First-principles data

compound  symmetry  case  theory  volume [Å3/atom]  lab value
VSnS2Se2  P3m1  -0.8% biaxial strain in the (0001) plane  LDA  20.4  -
rocksalt InN  -  -  PBEsol  12.8  InN (P63mc): volume = 15.39 Å³/atom (diffraction)
GaN  -  +1% biaxial strain parallel to (0001)  PBEsol  11.5  unstrained GaN (P63mc): volume = 11.52 Å³/atom (diffraction)
NbWGe2Si2  Cm, monoclinic  -1% biaxial strain parallel to (001)  SevenNet-l3i5 (machine-learned potential)  14.7  -
ordered CdS0.6Se0.2Te0.2  Imm2, orthorhombic  under an applied pressure of 2 GPa  vdW-DF  28.5  -
CsAgF3  I4/mcm, tetragonal  -  PBEsol  17.2  volume = 17.94 Å³/atom (diffraction)
Sn4S5Se3  Cm  at 4 GPa  MACE-MPA-0+D3(BJ) (machine-learned potential)  21.5  -
HfZr3O8  P-4m2  -  WC  11.0  -
MgZrTa2O8  Cm, monoclinic  +3% biaxial strain parallel to (001)  PET-OMAD-S+D3(BJ) (machine-learned potential)  12.8  -
Er3Mn3Sb4  Fdd2, orthorhombic  -  PBE  23.2  -
Cd3Sn2Se2Te3  I4mm, tetragonal  under an applied pressure of 2 GPa  PBE  27.3  -
MnRh3B2C2  P-6m2, hexagonal  -  SevenNet-l3i5 (machine-learned potential)  10.3  -